Simulation summary

According to HSE06, a (100)-oriented surface of Pd3W (space group I4/mmm, tetragonal) (d_slab = 5.8 Å) has a theoretical band gap of 0.00 eV.

At the HSE12s level, the (110) surface of Ti3Rh2Pd (space group P4/mmm) (8.2 Å film) shows a theoretical band gap of 0.00 eV.

According to HSE06, Ga8NiCo3Ba4 (space group Cm, monoclinic) has a theoretical band gap of 0.00 eV.

At the r²SCAN+rVV10 level, a 2D sheet of ThNAt (space group P4/nmm, tetragonal) (number of layers: 3) shows a theoretical band gap of 2.96 eV.

According to HSE06, a (110)-oriented surface of In2NAs (space group Pmc21, orthorhombic) (d_slab = 16.9 Å) has a theoretical band gap of 0.56 eV.

At the r²SCAN+D4+SOC level, ZnHgSeTe (space group P3m1, trigonal) shows a theoretical band gap of 0.00 eV.

At the HSE06 level, the (110) surface of SrLaCoH6 (space group F-43m) (10.3 Å film) (remark: doubtful) shows a theoretical band gap of 0.37 eV.

According to HSE12s, the (001) surface of LaNiCu2 (space group P-1) (18.0 Å film) has a theoretical band gap of 0.00 eV.

According to HSE06, MgBe3Ge4P8 (space group C2) has a theoretical band gap of 1.76 eV.

According to PBEsol, a (10-11) film of Ti4Mo3 (about 11 Å thick ({433} on the underlying cubic axes), with Nb for the outermost Ti) has a theoretical band gap of 0.00 eV.

According to HSE06, a (100)-oriented surface of NbCuK2S4 (space group Fddd, orthorhombic) (d_slab = 5.5 Å) has a theoretical band gap of 1.34 eV.

According to r2SCAN, the (100) surface of TiVO3 (space group P21/m) (9.1 Å film) has a theoretical band gap of 0.00 eV.

At the HSEsol level, In4ZnMgSi2N8 (space group Amm2, orthorhombic) shows a theoretical band gap of 2.12 eV.

According to HSE06, NiLu (space group Pnma, orthorhombic) has a theoretical band gap of 0.00 eV.

According to AM05, a (11-20)-oriented surface of NiCo2Fe2 (space group R3m, rhombohedral) (d_slab = 4.9 Å) has a theoretical band gap of 0.00 eV.

Experiment gives PuB2C (R-3m) a band gap of 0 eV (a metal, no gap). According to HSE06, PuB2C (space group R-3m, rhombohedral) has a theoretical band gap of 0.00 eV.